First-principles data

ordered Cd₀.₅Hg₀.₅Te (P3m1, no. 156) by PET-OMat-S (machine-learned potential) → V/N 36.7 Å³ per atom
TiSiN₂O (P2₁, no. 4), (001) biaxial strain, ε = +3% by DFT-LDA → V/N 14.2 Å³ per atom
double perovskite LiSr2ReO6 (Fm-3m), +3% uniaxial strain along [111] by PET-MAD-S 1.6 (machine-learned potential) → V/N 12.3 Å³ per atom
rocksalt NaF (Fm-3m, no. 225) by DFT (PBEsol) → V/N 12.4 Å³ per atom; vs measured: volume 12.44 Å³/atom (303 K, diffraction)
InPb₂BiO₆ (Fm-3m, no. 225) by DFT (PBE) → V/N 15.1 Å³ per atom
Ba2Zr6BCl17 (I4/m), -2.4% biaxial strain in the (110) plane by PET-MAD-S 1.6 (machine-learned potential) → V/N 25.2 Å³ per atom; vs measured: unstrained Ba2Zr6BCl17 (I4/m): volume 25.01 Å³/atom (diffraction)
rock-salt LaAs (Fm-3m), -2.4% biaxial strain in the (001) plane by PBE+D3(BJ) → V/N 27.7 Å³ per atom; vs measured: unstrained LaAs (Fm-3m): volume 29.09 Å³/atom (diffraction)
RbK₂Mn₂O₄ (Cmcm, no. 63) by PBE+U → V/N 19.2 Å³ per atom
HfSnO₄ (Cmmm, no. 65), 5 GPa by DFT (PBEsol) → V/N 12.0 Å³ per atom
Mo (P6/mmm) by DFT (PBE) → V/N 16.1 Å³ per atom; vs measured: Mo (Im-3m): volume 15.59 Å³/atom (diffraction)
CaF2 (P42/mnm) by DFT (PBEsol) → V/N 15.7 Å³ per atom; vs measured: CaF2 (Fm-3m): volume 13.58 Å³/atom (diffraction)
Al3PAs2 (Cc) by PET-MAD-S 1.6+D3(BJ) (machine-learned potential) → V/N 21.8 Å³ per atom
K₃TaNb₂O₉ (Cmmm, no. 65), +1% [010] uniaxial strain by DFT (PBEsol) → V/N 12.7 Å³ per atom
Ga₂AlAs₃ (Imm2, no. 44) by GFN1-xTB (tight binding) → V/N 23.2 Å³ per atom
HfTiGeSi3 (C2) by PET-OMAD-S (machine-learned potential) → V/N 15.3 Å³ per atom
SnSiSe4 (C2), -3% biaxial strain in the (010) plane by PET-MAD-S 1.6 (machine-learned potential) → V/N 30.0 Å³ per atom
Zr₂As₃NS₁₂ (Pm, no. 6) by DFT (PBE) → V/N 26.6 Å³ per atom
Zn₃SeTe₂ (Cmc2₁, no. 36) by SevenNet-l3i5 (machine-learned potential) → V/N 27.6 Å³ per atom
W₃Ru₃AlSi₂ (P-62m, no. 189), 8 GPa by DFT (PBE) → V/N 14.1 Å³ per atom
BiScO3 (R3c), -1.5% biaxial strain in the (0001) plane by DFT (PBE) → V/N 13.8 Å³ per atom; vs measured: unstrained BiScO3 (C2): volume 13.73 Å³/atom (diffraction)
Ba₂ZrTiO₆ (Fm-3m, no. 225) by DFT (PBE) → V/N 14.2 Å³ per atom
In₅AlN₃As₃ (Cm, no. 8), +0.75% [010] uniaxial strain by SevenNet-0 (machine-learned potential) → V/N 20.8 Å³ per atom
Bi3Te2O (P-3m1) by PBE+D3(BJ) → V/N 27.7 Å³ per atom
ZrTaGe₂ (Pmm2, no. 25) by PET-OMAD-S (machine-learned potential) → V/N 17.6 Å³ per atom
HfNbZr₂S₈ (C222, no. 21) by DFT (PBE) → V/N 22.7 Å³ per atom
TiVS₄ (P-3m1, no. 164) by PBE+D3(BJ) → V/N 16.9 Å³ per atom
Hf2CoCuSn2 (P3m1) by DFT (PBEsol) → V/N 17.8 Å³ per atom
HfZr3O8 (Pm) by MACE-MPA-0+D3(BJ) (machine-learned potential) → V/N 12.1 Å³ per atom
ZrNb3Al2C2 (P3m1), at 6 GPa by r2SCAN meta-GGA → V/N 14.7 Å³ per atom
SnSi₂Ge₃ (P3m1, no. 156) by GFN1-xTB (tight binding) → V/N 24.7 Å³ per atom
ordered AlP₀.₂₅As₀.₇₅ (Pmm2, no. 25), (001) biaxial strain, ε = +2.25% by RPBE → V/N 23.9 Å³ per atom
tetragonal InTe (I4/mcm, no. 140) by optB88-vdW → V/N 34.3 Å³ per atom; vs measured: InTe (Fm-3m): volume 29.22 Å³/atom (diffraction)